{"compound": "CdIn2SnO6", "space_group": "P-3m1", "method": "HSE06", "calculated VBM–CBM gap [eV]": 0.72}
{"compound": "YAlSe3", "space_group": "P63/mmc", "method": "PBE0@PBE", "calculated VBM–CBM gap [eV]": 1.66}
{"compound": "GeC3O8", "space_group": "C2", "method": "HSEsol", "calculated VBM–CBM gap [eV]": 6.44}
{"compound": "VPt6Si6", "space_group": "P6/mmm", "system": "at 10 GPa", "method": "PBE", "calculated VBM–CBM gap [eV]": 0.00}
{"compound": "Zn6S5Se", "space_group": "P3m1", "method": "HSE06@PBE", "calculated VBM–CBM gap [eV]": 2.76}
{"compound": "SrCa2Pd3O6", "space_group": "Cmmm", "method": "PBEsol", "calculated VBM–CBM gap [eV]": 0.00}
{"compound": "AgBiV4O12", "space_group": "P-1", "system": "P = 5 GPa", "method": "PBE0", "calculated VBM–CBM gap [eV]": 2.48}
{"compound": "Ca2ZrNbO6", "space_group": "I4/m", "method": "r2SCAN", "calculated VBM–CBM gap [eV]": 0.00}
{"compound": "γ-phosphorus(V) nitride", "space_group": "Imm2", "method": "HSE06@PBE", "calculated VBM–CBM gap [eV]": 4.11, "measured": "P3N5 (amorphous): optical gap 5.1 eV (film, approximate value)"}
{"compound": "GaAlN2", "space_group": "P3m1", "method": "GW (G0W0 from LDA)", "calculated VBM–CBM gap [eV]": 4.13}
{"compound": "Bi5Sb3", "space_group": "R3m", "system": "P = 3 GPa", "method": "HSE06", "calculated VBM–CBM gap [eV]": 0.00}
{"compound": "In3PAsSb", "space_group": "Cm", "system": "+2.4% biaxial strain in the (100) plane, other dimensions held", "method": "PW91", "calculated VBM–CBM gap [eV]": 0.00}
{"compound": "HfPtS4", "space_group": "P2/m", "system": "(100) biaxial strain, ε = +2.4%", "method": "GW (G0W0 from LDA)", "calculated VBM–CBM gap [eV]": 1.28}
{"compound": "In2Ga2SSe3", "space_group": "P3m1", "system": "(0001) biaxial strain, ε = +2.4%", "method": "GW (G0W0 from PBE)", "calculated VBM–CBM gap [eV]": 0.61}
{"compound": "WMoCo6", "space_group": "P-6m2", "method": "r²SCAN+rVV10", "calculated VBM–CBM gap [eV]": 0.00}
{"compound": "Pb2ZrGeN4", "space_group": "Cm", "system": "-3% biaxial strain in (100), no Poisson relaxation", "method": "HSE06@PBE", "calculated VBM–CBM gap [eV]": 2.22}
{"compound": "Ti4VN5", "space_group": "R-3m", "system": "(11-20) biaxial strain, ε = +2.25%", "method": "PBEsol", "calculated VBM–CBM gap [eV]": 0.00}
{"compound": "Si5C4Ge", "space_group": "Imm2", "system": "-2.25% biaxial strain in the (001) plane", "method": "LDA", "calculated VBM–CBM gap [eV]": 0.00}
{"compound": "alpha-Ti", "space_group": "P63/mmc", "system": "-0.5% biaxial strain in the (0001) plane", "method": "PBEsol", "calculated VBM–CBM gap [eV]": 0.00, "measured": "unstrained Ti (P63/mmc): band gap 0 eV (a metal, no gap)"}
{"compound": "HfTi3O8", "space_group": "Cm", "system": "P = 20 GPa", "method": "RPBE", "calculated VBM–CBM gap [eV]": 2.99}
{"compound": "orthorhombic perovskite barium metatitanate", "system": "uniaxial strain ε = +1% along [010]", "method": "GW (G0W0 from PBE)", "calculated VBM–CBM gap [eV]": 4.15, "measured": "unstrained BaTiO3 (tetragonal, P4mm): band gap 3.3 eV"}
{"compound": "Ga3AlAs4", "space_group": "Amm2", "method": "HSE06@PBE", "calculated VBM–CBM gap [eV]": 1.10, "measured": "Ga0.75Al0.25As (alloy, F-43m): band gap 1.81 eV (film, 300 K, direct, reflectivity)"}
{"compound": "InGa3Sb4", "space_group": "Amm2", "system": "at 2 GPa", "method": "r2SCAN", "calculated VBM–CBM gap [eV]": 0.18, "measured": "Ga0.75In0.25Sb (alloy, F-43m) at ambient pressure: band gap 0.5 eV (polycrystal, 300 K, electrical and optical)"}
{"compound": "TaSe2 (tantalum(IV) selenide)", "space_group": "R-3m", "method": "PBE+D3(BJ)", "calculated VBM–CBM gap [eV]": 0.00, "measured": "TaSe2 (2H, P63/mmc): band gap 0 eV (a metal, no gap)"}
{"compound": "ScInSi2O7", "space_group": "C2", "method": "PBEsol", "calculated VBM–CBM gap [eV]": 3.61}
{"compound": "Ba2SnTiO6", "space_group": "Fm-3m", "method": "PBEsol", "calculated VBM–CBM gap [eV]": 2.66}
{"compound": "Al4PAs2Sb", "space_group": "Pm", "system": "(010) biaxial strain, ε = -2.25%", "method": "PBEsol", "calculated VBM–CBM gap [eV]": 0.74}
{"compound": "CrB-type scandium monosilicide", "method": "PBE", "calculated VBM–CBM gap [eV]": 0.00, "measured": "band gap 0 eV (metallic, no gap)"}
{"compound": "CuF2 (copper difluoride)", "system": "sheet", "method": "PBE", "calculated VBM–CBM gap [eV]": 0.76}
{"compound": "TlCaF3", "space_group": "Pm-3m", "system": "on the lattice of CsCaF3", "method": "PBEsol", "calculated VBM–CBM gap [eV]": 4.35}
{"compound": "In3PAs2", "space_group": "I-4m2", "system": "(001) biaxial strain, ε = +3%", "method": "PBEsol", "calculated VBM–CBM gap [eV]": 0.00, "measured": "unstrained In3PAs2 (alloy, F-43m): band gap 0.7 eV (0 K, transmission edge and photoluminescence)"}
{"compound": "CsInO2", "space_group": "P63/mmc", "method": "PBEsol", "calculated VBM–CBM gap [eV]": 2.10}